Calculated properties

YNbC2 [P63/mmc], no spin by DFT (r2SCAN) → density 6.34 g/cm³, cohesive energy 6.94 eV/atom, states at Fermi level 0.31 per eV per atom
MnV4N5 [Cmcm] by DFT (r2SCAN) → net magnetic moment 0.00 μB per atom
MoIr3 [Pm-3m] by DFT (r2SCAN) → volume 14.4 Å³ per atom [expt.: MoIr3 (P63/mmc): volume = 14.29 Å³/atom (diffraction)]
magnesite (MgCO3) [R-3c] by DFT (r2SCAN) → bulk modulus 117 GPa [expt.: bulk modulus = 102.8 GPa (magnesite, 298 K)]
K2LiScSb2 [P-4m2] by PBE0 → calculated band gap 2.51 eV
NaPaO3 [Im-3] by DFT (r2SCAN) → formation energy -3.30 eV per atom
CaIn2Se4 [R-3m] by hybrid DFT (HSE06) → formation energy -1.07 eV per atom
LiMnPtSn [F-43m] by DFT (r2SCAN) → density 9.79 g/cm³, energy above competing phases -42 meV/atom, cohesive energy 4.06 eV/atom, states at Fermi level 0.24 per eV per atom
TiMoCN [R3m] by DFT (r2SCAN) → shear modulus 176.3 GPa, Young's modulus 445 GPa
Bi2IBr [C2/m] by hybrid DFT (HSE06) → calculated least direct gap 0.97 eV [expt.: BiBr0.5I0.5 (alloy, C2/m): band gap = 0.1 eV (77 K, laser ARPES on cleaved)]
LuIr2B2 [Fddd] by DFT (r2SCAN) → net magnetic moment 0.00 μB per atom
K2LiAlH6 [R-3m] by DFT (r2SCAN) → calculated band gap 3.26 eV
VSBr3 [P2/c] by r²SCAN+U+rVV10 → volume 26.6 Å³ per atom
MgFeRh2 [Fm-3m] by DFT (r2SCAN) → largest atomic moment 3.42 μB, magnetisation 0.92 T, size of the spin polarisation at Fermi level 3 %, lead of parallel spins over the best other order 193 meV per magnetic atom
Li2TaSbO6 [P2/c] by DFT (r2SCAN) → net magnetic moment 0.00 μB per atom
Cs2CaCoO4 [I-4] by r²SCAN+U → volume 20.5 Å³ per atom
W2N3 [P-4m2] by DFT (r2SCAN) → formation energy -0.34 eV per atom
ScCoSn [P4_2/mmc] by DFT (r2SCAN) → volume 19.5 Å³ per atom
TlTaXeCl6 [F-43m] by hybrid DFT (HSE06) → calculated least direct gap 3.58 eV
RbNaIn2Te4 [I422] by hybrid DFT (HSE06) → calculated least direct gap 1.90 eV
CuAu2RhO4 [R-3m] by DFT (r2SCAN) → volume 12.3 Å³ per atom
Cs2ThBr6 [Fm-3m], compare: mixture by PBE against the same mixture → energy in PBE above the mixture of its competing phases -110 meV per atom
YUO4 [Fddd] by DFT (PBE) → net magnetic moment 0.17 μB per atom
Cs4SnO4 [C2/c] by DFT (PBE) → net magnetic moment 0.00 μB per atom
MnFe3Co4 [Im-3m] by DFT (PBE) → net magnetic moment 2.29 μB per atom
Cr2Se3 [R-3c] by DFT (r2SCAN) → volume 20.0 Å³ per atom [expt.: Cr2Se3 (R-3): volume = 19.49 Å³/atom (diffraction)]
Mn2FeTaO6 [R3] by r²SCAN+U → net magnetic moment 0.50 μB per atom
Co5Al4Si2 [Immm] by DFT (r2SCAN) → calculated band gap 0.00 eV
Cs3PdPb5Te [P2_1/m] by r²SCAN+rVV10 → volume 40.9 Å³ per atom
Cu2Mg5F12 [C2/m] by r²SCAN+rVV10 → net magnetic moment 0.00 μB per atom
Na3LiBr4 [Cmc21] by DFT (PBE) → net magnetic moment 0.00 μB per atom
KCuTe [P6_3/mmc] by r²SCAN+rVV10 → density 4.56 g/cm³, energy above competing phases 2 meV/atom, cohesive energy 3.21 eV/atom